## cesium oxide Cs2O (space group R-3m, No. 166), uniaxial [1-100] strain of +1.5%
HSE06@PBE results
computed minimum direct band gap: 2.316 eV
measured: unstrained Cs2O (R-3m): smallest direct gap 2.2 eV (powder, 4.2 K, optical absorption)

## Ru5Cu2Al3 intermetallic (space group P2/m, No. 10), at 10 GPa
DFT-PBEsol results
longest Ru–X distance (X = first-shell neighbor): 2.940 Å
volume change: -3.930 %

## Cd8Se5Te3 (space group P3m1), -1% biaxial strain in the (0001) plane
PET-OMat-S (machine-learned potential) results
elastic strain energy: 1.452 meV per atom
mean biaxial stress (tension positive): -0.718 GPa

## tantalum vanadium oxide TaVO4 (space group P-42_1m, No. 113), lattice fixed to that of TaNbO4
DFT (LDA) results
density of electronic states g(E) within roughly 0.4 eV on either side of the Fermi level: 0.429 states/eV per atom
spin polarization P close to the Fermi level: 71.33 %
maximum local spin moment: 1.589 Bohr magnetons

## lithium tantalum niobium oxide Li2TaNbO6 (space group R-3, No. 148), uniaxial [0001] strain of -3.6%
rSCAN results
remark: doubtful
electron effective mass: 0.65 mₑ

## TiCo (space group Pm-3m), +1.5% biaxial strain in the (001) plane
DFT-r2SCAN results
density of electronic states g(E) within roughly 0.2 eV on either side of the Fermi level: 0.601 states/eV per atom
mean magnitude of the group velocity on the Fermi surface: 4.129 10⁵ m/s
spin polarization P close to the Fermi level: 64.56 %
maximum local spin moment: 1.405 Bohr magnetons
elastic strain energy: 5.090 meV per atom
mean biaxial stress (tension positive): 4.396 GPa

## TaCo2 (space group Fd-3m), -0.5% biaxial strain in the (111) plane
DFT-PBEsol results
remark: doubtful
strain perpendicular to the (111) plane: 0.379 %

## O9TeW2 (space group P-3m1, No. 164)
DFT-PBEsol results
electron effective mass: 0.61 mₑ

## Hg2MgSeTe2 (space group P3m1, No. 156), lattice fixed to that of MgCd2SeTe2
DFT-PBE results
C44: 11.19 GPa
Poisson's ratio (Hill): 0.357
longitudinal sound speed in the polycrystalline material: 2.968 km s⁻¹
shear sound speed (polycrystalline): 1.400 km s⁻¹
Debye temperature from elastic constants: 145.8 K

## Eu2SeTe (space group P4/mmm)
DFT-PBEsol results
remark: doubtful
density of electronic states g(E) within roughly 0.2 eV on either side of the Fermi level: 0.743 states/eV per atom
spin polarization P close to the Fermi level: 82.21 %

## C2HfSi (space group Pmm2, No. 25)
PET-OMAD-S (machine-learned potential) results
atomic volume: 12.2 Å³ per atom

## rock-salt NSc (space group Fm-3m, No. 225), uniaxial [001] strain of +0.5%
optB88-vdW results
remark: without LO-TO splitting
highest Γ-point phonon frequency: 285 cm-1
measured: NSc (Fm-3m): highest zone-centre phonon 340.7 cm⁻¹ (film, spectroscopic ellipsometry)